DFT results

crystal, symmetry, system, theory, remark, ω_max(Γ) [cm^-1], measured
β-Sn, "I4_1/amd, tetragonal", "(110) plane strained biaxially by +2%, remaining dimensions unchanged", DFT (r2SCAN), without LO-TO splitting, 117, "unstrained Sn (beta-Sn, body-centred tetragonal, I41/amd): highest zone-centre phonon 125.1 cm⁻¹ (300 K, Raman scattering)"
tetragonal Mg2ScAg, "P4mm, tetragonal", -, PET-OMat-S (machine-learned potential), without LO-TO splitting, 232, -
rhombohedral BaPdGe2, "R-3m, rhombohedral", -, DFT (PBEsol), without LO-TO splitting, 187, -
GePbCSn, Cc, at 5 GPa, DFT (PBEsol), without LO-TO splitting, 589, -